Calculations on VS2 (Pa-3) with PBE yield a calculated electronic band gap of 0.0 eV.
Calculations on α-GeS (ε_biax = +1% in the (100) plane) with GW (G0W0@PBE) yield a calculated electronic band gap of 1.7 eV. In the lab, unstrained GeS (Pnma) shows a band gap of 1.59 eV (single crystal, room-temperature absorption).
Calculations on InAlNSb (R3m) (ε_biax = +2% in the (0001) plane) with PBE yield a calculated electronic band gap of 0.0 eV.
Calculations on SrCaCu2Sb2 (P-3m1) (+2% uniaxial strain along [0001], other dimensions held) with PBE yield a calculated electronic band gap of 0.0 eV.